Q: What does revTPSS give for the (001) surface of NaO4I (C2/c) (8.8 Å film)?
A: The ionization potential is 8.34 eV.

Task: estimate the DFT (LDA) result for a neutral H vacancy defect (2-fold site) in KH3Cu2Se2O10 (C2/m) (36-atom cell, from the pure elements) (remark: doubtful: it includes the strain energy of another functional's geometry).
Answer: formation energy 2.26 eV

Q: What does DFT (PBEsol) give for a Hf5N4(001) slab (I4/m) (9.1 Å film)?
A: The surface energy is 1.74 J/m2.

Q: What does LC-ωPBE give for Mo incorporated on the W sublattice in monoclinic strontium cobalt tungstate (1 in 4) (remark: doubtful)?
A: The calculated widest gap near the Fermi level is 7.710 eV and the calculated gap between filled and empty levels is 7.710 eV.

Q: What does DFT (LDA) give for a neutral Mg vacancy defect (next to 3 S and 1 Se) in Mg2Cd3SSe4 (Cm) (30-atom cell) (remark: doubtful: the moment doesn't fit the electron count, so bands are partly filled on this k-mesh)?
A: The net spin moment of the cell is 1.551 μB and the largest spin moment on one atom is 0.170 μB.

Q: What does DFT (r2SCAN) give for Li2SOH2 (Pmn21)?
A: The formation energy is -1.26 eV/atom.

Task: estimate the DFT (r2SCAN) result for neutral Ti in an interstitial position in tantala (Cmmm) (28-atom cell, from the pure elements).
Answer: formation energy 0.53 eV

Q: What does optB88-vdW give for NbRh3In2 (P4/mmm)?
A: The calculated band gap is 0.00 eV.

Task: estimate the DFT (r2SCAN) result for Al4SiN2S (Fmm2).
Answer: density of states within about 0.4 eV of the Fermi level 0.182 states/eV per atom

Q: What does hybrid DFT (HSE06) give for a LiRuO3(001) slab (Pnma) (5.0 Å film)?
A: The work function is 5.62 eV.

Task: estimate the LAK result for bismuth selenoiodide (P21/m).
Answer: electron effective mass 0.28 m_e

Task: estimate the hybrid DFT (HSE06) result for a Cs2BaCd2Se4(010) slab (C2/m) (6.7 Å film).
Answer: ionization potential 3.82 eV

Task: estimate the hybrid DFT (HSE06) result for a (101)-oriented slab of Zr4GaSi (about 8 Å thick (on the ordered crystal's own axes), with Al for the outermost Ga).
Answer: work function 3.49 eV

Q: What does DFT (PBEsol) give for PdCu5Zn6 (Cmmm)?
A: The density of states within about 0.4 eV of the Fermi level is 0.277 states/eV per atom.

Measurements on LiO (P63/mmc) find a density of 2.26 g/cm³.
Q: What does DFT (PBEsol) give for lithium peroxide (P-6m2)?
A: The lattice constant a is 3.106 Å, the lattice constant c is 3.927 Å, the density is 2.321 g/cm³, the mean distance to the nearest neighbour is 1.789 Å and the mean distance from Li to its 6 nearest neighbours is 2.054 Å.

Q: What does PET-OMat-S (machine-learned potential) give for CrRh2 (P63/mmc)?
A: The formation energy is -0.10 eV/atom.

Q: What does rVV10 give for a two-dimensional (2D) nanosheet of Au2BrI (P42cm) (4 layers)?
A: The cleavage energy is 0.40 J/m2.

Q: What does DFT (r2SCAN) give for Zr4NiPtGe2Si2 (Cm)?
A: The volume is 17.0 Å³/atom.

Task: estimate the DFT (PBEsol) result for Sn5BiSe6 (C2/m).
Answer: volume 26.5 Å³/atom

Task: estimate the rVV10 result for a neutral Mo interstitial in WTiMo2S8 (Pmm2) (24-atom cell) (remark: doubtful: the cells may differ in a second way, such as a distortion that only some of them made, so their differences needn't come from the stated change).
Answer: density of states within about 0.4 eV of the Fermi level 0.362 states/eV per atom

Task: estimate the rev-vdW-DF2 result for ZnGaSnSb3 (Imm2) (remark: doubtful: it includes the strain energy of another functional's geometry).
Answer: formation energy -0.03 eV/atom

Q: What does hybrid DFT (HSE06) give for Ca2Mg3Pd (R-3m)?
A: The density of states within about 0.4 eV of the Fermi level is 0.474 states/eV per atom.

Task: estimate the DFT (r2SCAN) result for a BaAuO2(11-20) slab (R-3m) (8.4 Å film).
Answer: surface energy 0.42 J/m2

In the lab, undoped Ba2ScTaO6 (Fm-3m) shows a band gap of 4.66 eV (powder, diffuse reflectance).
Task: estimate the hybrid DFT (HSE06) result for neutral Sc on the Ta site in Ba2ScTaO6 (P4/mmm) (40-atom cell).
Answer: calculated widest gap near the Fermi level 3.989 eV, calculated gap between filled and empty levels 0.406 eV, net spin moment of the cell 2 μB and largest spin moment on one atom 0.236 μB